Calculated properties

Calculations on ZnSiPSb (I2_12_12_1, orthorhombic) with LDA yield a v_t (polycrystal) of 3.067 km/s and a Debye temperature Θ_D from the average sound velocity of 361.6 K.

With HSE06, we obtain for InCdBiBr5Cl (P1) a mean bond length at the Br site for 2-fold coordination of 2.833 angstrom.

With vdW-DF2, we obtain for VF5 (P4/n, tetragonal) (remark: without LO-TO splitting) a maximum zone-center phonon frequency (no LO-TO splitting) of 735 1/cm.

Calculations on Ta5W2 (R-3m) with LDA yield an electronic density of states near the Fermi level (within about 0.2 eV) of 0.933 states/eV per atom.

Calculations on β-cristobalite SiO2 (I-42d, tetragonal) (+1% uniaxial deformation along [100]) with mBEEF yield an E_strained − E_unstrained of 0.116 meV atom⁻¹ and a stress along the uniaxial loading direction (positive for tension) of 0.757 GPa.

With LDA, we obtain for CuAg2VTe4 (P-42m, tetragonal) (remark: doubtful: the cell and its end members may not have kept one structure) a mixing enthalpy with respect to P-43m Cu3VTe4 and P-43m Ag3VTe4 of -5.529 meV atom⁻¹.

With RPA@r2SCAN, we obtain for Ti4Cr (I4/m, tetragonal) a formation energy from the elements of 0.07 eV/atom.

With PBEsol+D3(BJ), we obtain for ordered RbLiTe0.5Se0.5 (Imma, orthorhombic) a highest Γ-point phonon frequency of the simulation cell of 381.3 1/cm.

Calculations on LaMo2Si2C (P4/mmm, tetragonal) with PBEsol (remark: without LO-TO splitting) yield a maximum zone-center phonon frequency (no LO-TO splitting) of 550 1/cm.

With r²SCAN, we obtain for LiFeI4 (I-4, tetragonal) (remark: not the ground state; without LO-TO splitting) a maximum zone-center phonon frequency (no LO-TO splitting) of 271 1/cm.

Experiment gives unstrained InP (zincblende, F-43m) a highest zone-centre phonon of 308.2 cm⁻¹ (4.2 K, quoted from earlier work). Calculations on wurtzite InP (+4.5% [11-20]/[0001] shear strain) with PET-OMAD-S (machine-learned potential) (remark: without LO-TO splitting) yield a maximum zone-center phonon frequency (no LO-TO splitting) of 322 1/cm.

Experimentally, unstrained Mg2SiO4 (spinel, Fd-3m) has a highest zone-centre phonon of 837 cm⁻¹ (powder, micro-Raman). With PBEsol, we obtain for Mg2SiO4 (P-3m1, trigonal) (-2.4% uniaxial deformation along [1-100]) (remark: without LO-TO splitting) a maximum zone-center phonon frequency (no LO-TO splitting) of 959 1/cm.

As measured, Ti3Cu (P4/mmm) has a volume of 15.53 Å³/atom (diffraction). With rMS-RPBEl, we obtain for Ti3Cu (P4/mmm, tetragonal) a volume per atom of 15.9 Å³ per atom.

Calculations on inverse Heusler Ti2CoGe with PBEsol yield an electronic density of states near the Fermi level (within about 0.2 eV) of 0.388 states/eV per atom, a mean magnitude of the group velocity on the Fermi surface of 1.459 10⁵ m/s, a near-E_F spin polarization of 26.64 %, a G_H of 53.74 GPa, a Young's modulus E in the Hill approximation of 145.0 GPa and an elastic constant C11 of 220.3 GPa.

With PBEsol, we obtain for AlBNP (Pmm2) (-2.4% uniaxial strain along [001]) an electronic density of states near the Fermi level (within about 0.2 eV) of 0.159 states/eV per atom, a mean magnitude of the group velocity on the Fermi surface of 8.864 10⁵ m/s, a direction-averaged ω_p of 5.699 eV and a ρ_0λ averaged over transport directions of 14.67 10⁻¹⁶ Ω m².

When CdO (rock-salt, Fm-3m) is measured, the density is 8.15 g/cm³. With r²SCAN, we obtain for wurtzite CdO (P63mc) a unit-cell parameter a of 3.652 angstrom, a unit-cell parameter c of 5.627 angstrom, a density ρ of 6.562 g/cm³ and a ⟨d_NN⟩ of 2.190 angstrom.

Calculations on MnRh2Al3 (P4/mmm, tetragonal) ((110) in-plane biaxial strain of +3%) with r2SCAN+SOC yield an electronic density of states near the Fermi level (within about 0.2 eV) of 0.309 states/eV per atom, a maximum spin magnetic moment on a single atom of 3.167 Bohr magnetons and a max. abs. orbital moment on a single atom of 0.002 Bohr magnetons.

Calculations on ordered In0.25Ga0.5Al0.25Sb (I-42m, tetragonal) with PBEsol yield a formation energy from the elements of -0.10 eV/atom.

With LAK, we obtain for CaCu4In (F-43m, cubic) an electronic density of states near the Fermi level (within about 0.2 eV) of 0.445 states/eV per atom.

Calculations on ordered Mg0.75Zn0.25ZrBi (I4mm, tetragonal) with PBEsol yield a speed of sound (longitudinal, polycrystalline) of 3.695 km/s, a v_t (polycrystal) of 2.020 km/s and a Debye temperature Θ_D from the average sound velocity of 234.2 K.

Calculations on BaCl4 (P-1, triclinic) with r²SCAN yield a formation energy from the elements of -1.77 eV/atom.

With r²SCAN, we obtain for ordered Na0.5Li1.5BeS2 (Cm, monoclinic) a density ρ of 2.003 g/cm³, a ⟨d_NN⟩ of 2.287 angstrom, a unit-cell parameter a of 11.75 angstrom, a b-axis length of 5.328 angstrom, a unit-cell parameter c of 5.772 angstrom and a cell angle beta (conventional cell) of 119.3 deg.

Calculations on Hf2VPd2 (I4/mmm) with PBEsol yield a volume per atom of 17.1 Å³ per atom.

With PBEsol, we obtain for K2TlInBr4 (P2/m, monoclinic) a frequency of the lowest Γ-point optical mode (negative values denote imaginary frequencies) of 25.90 1/cm, an average high-frequency dielectric constant of 3.712 and a long-wavelength refractive index n_∞ averaged over polarisation directions of 1.927.